Computed values

Calculations on MgGeZn2O4 (space group #6) with PBEsol yield a computed bandgap of 1.59 eV.

Calculations on scandium orthotantalate (ScTaO4) (space group #115) (at 5 GPa) with PBEsol yield a cell length a of 3.465 Å, a c-axis lattice parameter of 5.083 Å, a ρ_calc of 7.888 g/cm3, a mean nearest-neighbour distance of 2.011 Å, a distance from tantalum to the closest atom in its first coordination shell of 1.977 Å and a largest Ta–ligand distance in the first coordination shell of 1.977 Å.

With vdW-DF-cx+U, we obtain for TiS2 (space group P42/nmc) a computed bandgap of 0.46 eV. Experimentally, TiS2 (C6, P-3m1) has an optical gap of 0.7 eV (298 K, Ti1+xS2, x near 0).

Calculations on BiAsTe2 (space group #156) with LDA yield a computed bandgap of 0.00 eV.

With PBE+D3(BJ), we obtain for ZrPCl (space group #156) (+0.8% biaxial strain in the (0001) plane) a cell length a of 3.691 Å, a c-axis lattice parameter of 5.900 Å, a ρ_calc of 3.760 g/cm3, a mean nearest-neighbour distance of 2.581 Å, a distance from zirconium to the closest atom in its first coordination shell of 2.509 Å and a largest Zr–ligand distance in the first coordination shell of 2.724 Å.

Calculations on Al2B2SbP3 (space group Fmm2) with PBEsol yield a mean atomic volume of 17.3 Å³/atom.

Calculations on SrGaGeH (space group #156) with PBE yield a minimum optical phonon frequency ω_min at the Γ point (imaginary modes negative) of 107.8 cm^-1.

With PBE, we obtain for rhodium(IV) oxide (RhO2) (space group #136) (+2.25% uniaxial strain along [110]) a near-Fermi-level density of states (DOS, window half-width ≈ 0.2 eV) of 0.619 states/eV per atom.

With MACE-MPA-0 (machine-learned potential), we obtain for AuCuSn8 (space group C222) (-1% uniaxial strain along [100]) a mean atomic volume of 25.4 Å³/atom.

With CHGNet 0.3.0 (machine-learned potential), we obtain for dimolybdenum nitride (Mo2N) (space group #141) a mean atomic volume of 12.2 Å³/atom. When it is measured, the volume is 11.76 Å³/atom (diffraction).

Calculations on Cs3Rb (space group #225) (+1% biaxial strain in the (111) plane) with PBEsol yield a cell length a of 11.82 Å, a ρ_calc of 1.947 g/cm3, a mean nearest-neighbour distance of 5.069 Å, a distance from cesium to the closest atom in its first coordination shell of 5.067 Å, a largest Cs–ligand distance in the first coordination shell of 5.136 Å and an out-of-plane strain normal to (111) of -0.404 %.

Calculations on CdZnO2 (space group #156) (+1.5% biaxial strain in the (0001) plane, other dimensions held) with PBE (remark: without LO-TO splitting) yield a highest-frequency Γ mode without LO–TO splitting of 486 cm^-1.

With PET-MAD-S 1.6 (machine-learned potential), we obtain for Cu2ZnTiSe4 (space group #121) a mean atomic volume of 21.9 Å³/atom.

With PBE, we obtain for sodium yttrium oxide (NaYO2) (space group #166) a mean atomic volume of 14.1 Å³/atom. Measurements on NaYO2 (C2/c) find a volume of 13.62 Å³/atom (diffraction).

Calculations on Nb4AsP3 (space group #5) with LDA (remark: doubtful) yield a near-Fermi-level density of states (DOS, window half-width ≈ 0.2 eV) of 0.114 states/eV per atom.

With PBE+D3(BJ), we obtain for HfPt2SeTe5 (space group #156) a near-Fermi-level density of states (DOS, window half-width ≈ 0.2 eV) of 0.292 states/eV per atom.

With PBEsol, we obtain for silicon dioxide (SiO2) (space group #152) a minimum optical phonon frequency ω_min at the Γ point (imaginary modes negative) of 119.8 cm^-1, a ⟨ε∞⟩ of 2.496, a directionally averaged long-wavelength refractive index of 1.580 and a birefringence Δn (ne − no) of 0.010. Measurements on SiO2 (P3121) find an electronic permittivity of 2.4 (α-quartz), a refractive index of 1.54 (quartz, rounded) and a size of the birefringence of 0.009 (quartz, approximate value).

Calculations on LaSi2NbO8 (space group #119) (+1.6% biaxial strain in the (100) plane) with PBE (remark: doubtful: the k-points may have missed a band edge, or a crossing of bands) yield an effective mass of electrons of 2.75 m_0.

With PBEsol, we obtain for indium(II) sulfide (InS) (space group #225) a ρ_calc of 5.614 g/cm3, a mean nearest-neighbour distance of 2.790 Å, a cell length a of 5.581 Å and an average S-site bond length (6 nearest neighbors) of 2.790 Å. In the lab, InS (orthorhombic, Pnnm) shows a density of 5.2 g/cm³ (298 K).

With PBEsol, we obtain for Pb2HfNbO6 (space group P4/mmm) a cell length a of 5.761 Å, a c-axis lattice parameter of 4.075 Å, a ρ_calc of 9.599 g/cm3, a mean nearest-neighbour distance of 2.189 Å, a distance from hafnium to the closest atom in its first coordination shell of 2.038 Å and a largest Hf–ligand distance in the first coordination shell of 2.070 Å.

With r2SCAN+rVV10, we obtain for MgGe2ZrO5 (space group P3m1) (-0.75% biaxial strain in the (0001) plane) a computed bandgap of 1.27 eV.

Calculations on In3GaN4 (space group Pm) (+1.2% shear strain between [010] and [100]) with PBEsol (remark: without LO-TO splitting) yield a highest-frequency Γ mode without LO–TO splitting of 610 cm^-1.

Calculations on AlBAsSb (space group R3m) with PBE yield a C13 of 32.20 GPa, a C33 of 179.9 GPa, a C44 of 43.63 GPa, a ν_VRH of 0.219, a Vickers hardness (empirical model) of 8.001 GPa and a polycrystalline longitudinal sound velocity of 5.660 km/s.

With PBEsol, we obtain for Lu2VCrO6 (space group #123) a net magnetization of 0.42 Bohr magnetons per atom.